Simulation summary

YHfNi2 intermetallic (P4/mmm), using the YHfIr2 cell parameters
functional: PBEsol
DOS near E_F (about ±0.2 eV): 0.726 states/eV per atom
mean Fermi velocity ⟨v_F⟩: 3.902 10⁵ m/s

B2 FeAl, +1.6% biaxial strain parallel to (111)
functional: PBEsol
DOS near E_F (about ±0.2 eV): 1.130 states/eV per atom
mean Fermi velocity ⟨v_F⟩: 3.047 10⁵ m/s
spin polarization ratio near the Fermi energy: -75.31 %
largest local magnetic moment (spin contribution): 0.750 μ_B
E_strain: 7.843 meV per atom
average in-plane stress (tensile positive): 6.592 GPa
experiment: unstrained FeAl (Pm-3m): ordered moment 0 μB (for Fe)

VNi3Se4 (vanadium nickel selenide) (P-42m), +1% biaxial strain parallel to (001)
functional: WC
DOS near E_F (about ±0.2 eV): 1.032 states/eV per atom

MnFe3 intermetallic (P63/mmc)
functional: OFR2
DOS near E_F (about ±0.2 eV): 1.115 states/eV per atom
largest local magnetic moment (spin contribution): 0.000 μ_B